DFT results

In experiments on HBr (cubic, Fm-3m) at ambient pressure, the density is 2.78 g/cm³ (100 K). r2SCAN+rVV10 predicts that cubic hydrogen bromide (HBr) [#225] (at p = 1.5 GPa) has an a of 4.796 Å, a ρ of 4.872 g/cm^3, an average nearest-neighbor distance of 2.398 Å and an average distance from the Br site to its 6 nearest neighbors of 2.398 Å. HSE06+D3 gives orthorhombic GeH2ClI [#33] (at p = 8 GPa) an a of 7.804 Å, a b-axis length of 3.820 Å, a unit cell dimension c of 22.59 Å, a ρ of 4.676 g/cm^3, an average nearest-neighbor distance of 1.834 Å and a minimum distance from I to its nearest neighbors of 2.507 Å. HSE06 gives triclinic Cd4ZnS4Se [#1] (-1.5% strain applied along the [010] axis) an a of 5.879 Å, a b-axis length of 7.032 Å, a unit cell dimension c of 7.190 Å, a ρ of 4.832 g/cm^3, an average nearest-neighbor distance of 2.460 Å and a minimum distance from S to its nearest neighbors of 2.352 Å. HSE06 predicts that orthorhombic B7N3P3As [#44] (at p = 8 GPa) has an a of 2.924 Å, a b-axis length of 2.931 Å, a unit cell dimension c of 29.00 Å, a ρ of 3.815 g/cm^3, an average nearest-neighbor distance of 1.762 Å and a minimum distance from P to its nearest neighbors of 1.854 Å. PBE+U gives EuInSbBi [P6/mmm] an a of 14.54 Å and a unit cell dimension c of 4.277 Å. r²SCAN gives rhombohedral Sn2InCuO6 [#146] an a of 5.405 Å, a unit cell dimension c of 14.73 Å, a ρ of 6.839 g/cm^3, an average nearest-neighbor distance of 2.047 Å, a minimum distance from Sn to its nearest neighbors of 2.034 Å and a longest Sn bond length in the first coordination shell of 2.135 Å. r²SCAN predicts that orthorhombic RuZrSi [#62] has an a of 6.508 Å, a b-axis length of 4.095 Å, a unit cell dimension c of 7.266 Å, a ρ of 7.561 g/cm^3, an average nearest-neighbor distance of 2.569 Å and a shortest Ru–X distance (X any atom) of 2.436 Å. When unstrained Cr2GaC (P63/mmc) is measured, a = 2.884, c = 12.605 Å (powder XRD) and the density is 6.81 g/cm³ (theoretical density from lattice parameters). r²SCAN predicts that chromium gallium carbide MAX phase (biaxial ε∥ = -1%, (0001) plane) has an a of 2.826 Å, a unit cell dimension c of 12.50 Å, a ρ of 7.137 g/cm^3, an average nearest-neighbor distance of 2.120 Å, a minimum distance from C to its nearest neighbors of 1.953 Å and a longest C bond length in the first coordination shell of 1.953 Å. r²SCAN gives monoclinic In7GaAs4Bi4 [#6] an a of 7.806 Å, a b-axis length of 4.504 Å, a unit cell dimension c of 15.02 Å, a ρ of 6.415 g/cm^3, an average nearest-neighbor distance of 2.700 Å and a lattice parameter β (conventional cell) of 100.0 °. GGA-PBEsol predicts that monoclinic FeY2C2 [#12] (in the ferromagnetic phase) has an a of 10.76 Å, a b-axis length of 4.973 Å, a unit cell dimension c of 6.609 Å, a ρ of 5.678 g/cm^3, an average nearest-neighbor distance of 2.063 Å and a lattice parameter β (conventional cell) of 121.5 °. r²SCAN predicts that monoclinic TiSb3P [#6] (+3% strain applied along the [010] axis) has an a of 6.041 Å, a b-axis length of 3.365 Å, a unit cell dimension c of 6.521 Å, a ρ of 6.086 g/cm^3, an average nearest-neighbor distance of 2.656 Å and a minimum distance from P to its nearest neighbors of 2.463 Å. r²SCAN predicts that CuPt-ordered In2AsSb [#160] (at p = 4 GPa) has an a of 4.377 Å, a unit cell dimension c of 21.50 Å, a ρ of 5.956 g/cm^3, an average nearest-neighbor distance of 2.638 Å, a minimum distance from In to its nearest neighbors of 2.591 Å and a longest In bond length in the first coordination shell of 2.770 Å.